crystal, space group, system, method, remark, calculated band gap [eV], experiment
cubic CsO4Cl, F-43m, "(001) surface, 12.1 Å film", revTPSS, -, 5.97, -
yttrium oxytelluride, I4/mmm, -, DFT-HSE06, -, 1.73, -
LiZn, -, "slab model of the (111) surface, about 14 Å thick, with Mg for the outermost Li", DFT-r2SCAN, -, 0.00, -
Zr4N4Cl3Br, -, sheet, DFT-r2SCAN, -, 2.25, -
Hf3ZrO8, I-42m, -, HSE06@PBE, -, 6.41, -
Zr2SSe2Te, Pm, -, vdW-DF-C09, -, 0.00, -
Ta2NbN3, R32, -, DFT-HSE06, "doubtful: the step to a band edge, which was taken from another method's bands, may not hold here", 0.00, -
TiCrSb2, -, "slab model of the (10-10) surface, about 14 Å thick", DFT-PBEsol, -, 0.00, -
rock salt lead sulfide, -, "(110) surface plane, 10.6 Å film", DFT-HSE06, -, 0.47, "bulk PbS (NaCl type, Fm-3m): band gap = 0.42 eV"
cadmium telluride, -, -, PBEsol0, -, 2.24, "band gap = 1.44 eV (β, 300 K)"
Zr4CP4, I4/mmm, "(100) surface plane, 6.9 Å film", DFT-r2SCAN, -, 0.00, -
PbFCl-type SrFBr, -, "(100) surface plane, 4.2 Å film", HSE06@PBE, -, 5.93, -
MgZnGe2O6, C2/c, -, DFT-PBE, -, 2.37, -
B4N3P, R-3m, "atomically thin sheet, 2 layers", HSE06@PBE, -, 4.04, -
Zn2PI, P3m1, "(11-20) surface, 6.0 Å film", PBE0@PBE, -, 3.59, -
rutile germanium dioxide, -, "(110) surface plane, 9.4 Å film", revPBE+D3, -, 1.24, "bulk GeO2 (rutile, P42/mnm): band gap = 4.68 eV"
Hf2Au, -, "(110) film, about 9 Å thick, with Cd for the outermost Au", DFT-PBEsol, -, 0.00, -
MgTa2O6, P42/mnm, -, HSE06@PBE, -, 4.84, band gap = 4.28 eV (absorption edge in optical transmission)
orthorhombic germanium selenide, -, "atomically thin sheet, 3 layers", DFT (LDA), -, 0.62, "GeSe (Pnma): band gap = 1.26 eV (nanostructure, 4 layers, diffuse reflectance)"
ScAl2BiO6, R3, -, PBEsol0, -, 4.88, -
HfSiO4, F-43m, "(110) surface, 5.8 Å film", HSE06@PBE, -, 2.70, bulk HfSiO4 (amorphous): band gap = 6.0 eV
Ga3Al2P5, R3m, -, WC, -, 1.42, -
Pt2Ni3, -, "slab model of the (100) surface, about 8 Å thick ({211} on the underlying cubic axes), with Mn for the outermost Pt", DFT-PBE, -, 0.00, -
lithium tetrafluoroaluminate, -, "slab model of the (110) surface, about 9 Å thick, with H for the outermost F", DFT-r2SCAN, -, 6.34, -
BiSbS3, P21/m, -, DFT (LDA), -, 0.40, -
beta-germanium nitride, P63/m, -, DFT-HSE06, -, 3.72, -
tungstenite (tungsten disulfide), P63/mmc, "atomically thin sheet, 2 layers", HSE06@PBE, -, 1.97, "WS2 (2H monolayer, P63/mmc): optical gap = 2.02 eV (monolayer, film, 80 K, photoluminescence)"
Ti3ZrO8, P-42m, -, DFT-HSE06, -, 4.04, -
zinc blende aluminum phosphide, -, "(110) surface plane, 5.8 Å film", DFT-HSE06, -, 1.03, "bulk AlP (F-43m): band gap = 2.52 eV (0 K, indirect)"
AlInN2, Cm, -, DFT-HSE06, -, 2.68, "Al0.5In0.5N (alloy, wurtzite, P63mc): optical gap = 2.56 eV (film, sputtered on sapphire, degenerate n-type 10^20-10^21 cm-3, Burstein-Moss shifted)"
PdNb2Se6, -, sheet, DFT-PBEsol, -, 0.00, -
PbSn, Pmma, "(100) surface, 7.1 Å film", DFT-PBEsol, -, 0.00, -